Calculated properties

| Crystal | Space group | Functional | Volume [Å³ per atom] | lab value |
|---|---|---|---|---|
| Mg5SSe4 | I-4 | DFT (PBEsol) | 25.4 | - |
| ordered In$_{0.25}$Al$_{0.75}$As$_{0.75}$Sb$_{0.25}$ | #8 | r2SCAN meta-GGA | 25.8 | - |
| ordered Cd$_{0.8}$Hg$_{0.2}$S$_{0.2}$Se$_{0.8}$ | #44 | Stillinger-Weber (force field) | 27.2 | - |
| Ti$_{3}$WRu$_{4}$ | #166 | r2SCAN meta-GGA | 14.5 | - |
| YRhGe | Pnma | DFT (PBEsol) | 18.2 | - |
| CoPt$_{3}$Ni$_{3}$ | #44 | DFT (PBEsol) | 12.6 | - |
| Cu$_{2}$SnCl$_{6}$ | #148 | r²SCAN+rVV10 | 22.4 | - |
| GeBiSbSe4 | Pm | r²SCAN+rVV10 | 26.7 | - |
| YAgSSe | #4 | DFT (PBEsol) | 22.2 | - |
| Ca$_{2}$Mg$_{3}$La | #123 | DFT (PBEsol) | 30.2 | - |
| polar orthorhombic zirconium dioxide | - | r²SCAN+D3(BJ)-ATM | 11.3 | volume 11.28 Å³/atom (diffraction) |
| V$_{2}$Co$_{3}$ | #11 | PET-OMat-S (machine-learned potential) | 11.5 | - |
| SiGeC2 | Cm | r2SCAN meta-GGA | 11.1 | - |
| MnFe$_{5}$ | #191 | HSE06 hybrid DFT | 9.8 | - |
| FrCuF$_{3}$ | #140 | r2SCAN meta-GGA | 17.4 | - |
| CaPtSn | #189 | DFT (PBEsol) | 21.6 | - |